Calculations on Ag2CO3 (P21/m) (at 12 GPa) with DFT-r2SCAN yield a compression modulus of 143 GPa.

With DFT-HSE06, we obtain for Co₂CaSiP (I4mm) a lowest ω_opt(Γ) (< 0 if imaginary) of 221.0 1/cm.

Calculations on BaSO₄ (I4₁/amd) with SG4 yield an atomic volume of 16 Å3/atom. Experiment gives BaSO4 (Pnma) a volume of 14.45 Å³/atom (diffraction).

Calculations on AlCuY (P6̄2m) with OFR2 yield an E_f of -0.5 eV atom⁻¹.

Calculations on TiScP₂ (R3̄m) (under an applied pressure of 15 GPa) with DFT-r2SCAN yield a computed Eg of 0.0 eV.

With HSE06+D3(BJ), we obtain for As₄Se₃ (R3̄m) (under an applied pressure of 4.5 GPa) an atomic volume of 20 Å3/atom.

Calculations on CrCuO₂ (Cmcm) with DFT-HSE06 yield a largest local magnetic moment (spin contribution) of 2.843 μB. Experiment gives CrCuO2 (R-3m) an ordered moment of 2.8 μB (single crystal, for Cr, 5 K, neutron diffraction).

With DFT (LDA), we obtain for ordered Ba₀.₅Sr₀.₅Te (R3m) an electron band mass of 0.50 m0.